compound & symmetry & system & method & remark & result & experiment \\
\hline
Co$_{5}$Pd$_{3}$ & P$\bar{6}$m2, no. 187 & - & PBE & - & cell volume per atom 12.7 Å^3/atom & - \\
Ni2GaBi & Pmc21 & +1.2% uniaxial strain along [001] & LDA & - & DOS within ~0.2 eV of E$_{F}$ 0.351 states/eV per atom; energy relative to the unstrained structure 0.342 meV per atom; longitudinal stress in uniaxial tension (+) or compression (−) 0.491 GPa & - \\
TiV2NbO8 & Pmmm & -0.8% uniaxial strain along [100] & PBE & - & cell volume per atom 10.7 Å^3/atom & - \\
Pt$_{2}$NI & P$\bar{4}$m2, no. 115 & - & SCAN & - & calculated band gap 0.00 eV & - \\
Ge2BiAsTe5 & P3m1 & P3m1 order with 40% unlike pairs & rev-vdW-DF2 & - & cell volume per atom 29.4 Å^3/atom & - \\
CoRh4Al5 & P4/m & at 5 GPa & PBEsol & - & calculated band gap 0.00 eV & - \\
MoTiS2Te2 & - & sheet & PBE+rVV10L & doubtful & work function 4.71 eV & - \\
InAlO3 & R3c & -0.5% biaxial strain in the (10-10) plane & GW (G0W0 from PBEsol) & - & calculated E$_{g}$^dir 3.868 eV & - \\
K$_{2}$PbIF$_{6}$ & Fm$\bar{3}$m, no. 225 & - & PBEsol & - & cell volume per atom 23.0 Å^3/atom & - \\
ordered WSe$_{0.5}$Te$_{1.5}$ & - & 2D sheet & PBEsol & - & formation energy from the elements -0.18 eV per atom & - \\
ordered GaSe$_{0.5}$S$_{0.5}$ & - & 2D sheet & PBE0@PBE & - & calculated E$_{g}$^dir 3.258 eV & - \\
SnCP2H5I3 & Amm2 & - & LAK & - & m$_{e}$* 0.33 m₀ & - \\
tungsten digermanide & I4/mmm, no. 139 & +1.5% shear deformation between [100] and [001] & PET-MAD-S 1.6 (machine-learned potential) & - & energy relative to the unstrained structure 1.458 meV per atom; τ 2.065 GPa & - \\
Ni$_{7}$Si$_{4}$ & P$\bar{6}$m2, no. 187 & - & WC & - & formation energy from the elements -0.53 eV per atom & - \\
Ba$_{2}$CuTe$_{3}$ & P$\bar{6}$, no. 174 & at p = 8 GPa & PBE+D3(BJ) & doubtful & total DOS at the Fermi energy 0.209 states/eV per atom & - \\
iron telluride & - & 2D sheet & r2SCAN & doubtful & DOS within ~0.2 eV of E$_{F}$ 0.557 states/eV per atom; spin polarisation near the Fermi level 45.70 % & - \\
HfGeTi$_{2}$O$_{8}$ & P2, no. 3 & - & MACE-MPA-0 (machine-learned potential) & - & cell volume per atom 12.2 Å^3/atom & - \\
WMo3S8 & Imm2 & -1.5% biaxial strain in the (010) plane & GFN1-xTB (tight binding) & doubtful: it relaxed to a cell whose proportions differ from the given one's by over 8% & energy relative to the unstrained structure 5.075 meV per atom; average in-plane stress (σ$_{xx}$ + σ$_{yy}$)/2 (tensile > 0) -3.161 GPa & - \\
MoReS$_{4}$ & P$\bar{6}$m2, no. 187 & at p = 8 GPa & LAK & - & DOS within ~0.2 eV of E$_{F}$ 0.420 states/eV per atom & - \\
RbLiO & P6$_{3}$/mmc, no. 194 & - & LDA & - & cell volume per atom 14.2 Å^3/atom & RbLiO (Pnma): volume 17.11 Å³/atom (diffraction) \\
Sn3GeO4 & Cm & - & rev-vdW-DF2 & - & a-axis lattice constant 5.048 angstrom; unit cell dimension b 4.605 angstrom; lattice constant c 23.77 angstrom; ρ$_{calc}$ 5.923 g/cc; avg. NN distance r$_{NN}$ 2.107 angstrom; lattice angle β of the conventional cell 90.94 deg & - \\
KMnP & P4/nmm & - & PBEsol & - & Voigt–Reuss–Hill shear modulus 8.36 GPa; VRH Young's modulus 20.25 GPa; maximum site-projected spin moment 2.625 Bohr magnetons; Poisson's ratio (Voigt–Reuss–Hill average) 0.211 & ordered moment 3.96 μB (powder, for Mn, 12 K, neutron diffraction) \\
Ti$_{2}$AlCu & P4/mmm, no. 123 & - & PBEsol & - & cell volume per atom 14.7 Å^3/atom & - \\
GeGa$_{2}$Te$_{4}$ & R$\bar{3}$m, no. 166 & +2.4% isotropic strain within the (0001) plane & r2SCAN+rVV10 & - & DOS within ~0.2 eV of E$_{F}$ 0.400 states/eV per atom & - \\
HfTaO$_{4}$ & R$\bar{3}$m, no. 166 & [0001] axis strained uniaxially by -1% & PBEsol & - & cell volume per atom 10.4 Å^3/atom & - \\
Mg2ZrTiS6 & R3 & - & PET-OMat-S (machine-learned potential) & - & formation energy from the elements -1.37 eV per atom & - \\
K$_{4}$OI$_{2}$ & I4/mmm, no. 139 & +2% equibiaxial strain in (100), other strain components zero & PBE & - & calculated band gap 1.19 eV & - \\
ordered TaSi$_{0.5}$Ge$_{0.5}$ & Immm, no. 71 & - & PET-OMAD-S (machine-learned potential) & - & formation energy from the elements -0.20 eV per atom & - \\
hafnium germanate & P$\bar{4}$m2, no. 115 & - & AM05 & - & m$_{e}$* 0.24 m₀ & - \\
TiTaNbSi$_{6}$ & P2, no. 3 & - & SevenNet-l3i5 (machine-learned potential) & - & lowest optical phonon frequency at Γ (imaginary shown as negative) 106.5 cm^-1 & - \\
MoSn$_{2}$S$_{3}$Se$_{3}$ & P3m1, no. 156 & at p = 0.5 GPa & rev-vdW-DF2 & doubtful & DOS within ~0.2 eV of E$_{F}$ 0.206 states/eV per atom & - \\
Ba2ZrTiO6 & P4/mmm & +2.4% uniaxial strain along [110], other dimensions held & MACE-MPA-0+D3(BJ) (machine-learned potential) & - & energy relative to the unstrained structure 6.979 meV per atom; longitudinal stress in uniaxial tension (+) or compression (−) 6.485 GPa & - \\